Simulation summary

Sr2Y3ScO8 (Pmn21); r²SCAN; mean bond length at the Sc site for 6-fold coordination 2.177 Å
monoclinic Ga2SSeTe (Cm); HSE06; calculated E_g (direct) 1.627 eV
Mg4NiGa (I422); PET-OMat-S (machine-learned potential); bulk modulus 58 GPa
WC-type ZrSe; HSE06 (remark: doubtful: it includes the strain energy of another functional's geometry); heat of formation -1.58 eV/atom
AgMg2BO4 (I-42m); HSE06; calculated band gap E_g 2.84 eV
tetragonal V3Re (P4/mmm); PET-OMat-S (machine-learned potential); heat of formation -0.25 eV/atom
monoclinic NaAgGa2S2Te2 (C2), lattice fixed to that of NaAgAl2S2Te2; PBEsol (remark: without LO-TO splitting); highest phonon wavenumber at q = 0 (without LO–TO splitting) 340 1/cm
orthorhombic TiW2Pt (Ama2); HSE06; calculated band gap E_g 0.00 eV
ZrRh2Au (P4/mmm); HSE12s; average DOS within approximately ±0.2 eV of the Fermi level 0.667 states/eV per atom; mean carrier speed at the Fermi energy 3.814 10⁵ m/s
tetragonal WPd3 (I4/mmm); AM05; calculated band gap E_g 0.00 eV
SiO2 (I-42d), +1% uniaxial strain along [110]; BKS (force field) (remark: doubtful); mean atomic volume 17.0 A^3/atom [experiment: unstrained SiO2 (P3221): volume 12.56 Å³/atom (diffraction)]
orthorhombic HfTaC2 (Pmmn); PBEsol; heat of formation -0.87 eV/atom
tetragonal TaNb2Pt3 (P4/mmm); SG4; heat of formation -0.67 eV/atom
monoclinic Na2AcYTe4 (P2/m); MS0; heat of formation -1.45 eV/atom
tetragonal Y2ScCu3 (P4/mmm); r²SCAN; mean atomic volume 19.4 A^3/atom
tetragonal Ba2SiO4 (I4/mmm); r²SCAN; heat of formation -2.90 eV/atom [experiment: Ba2SiO4 (Pnma): formation enthalpy -2287.8 kJ/mol (298 K)]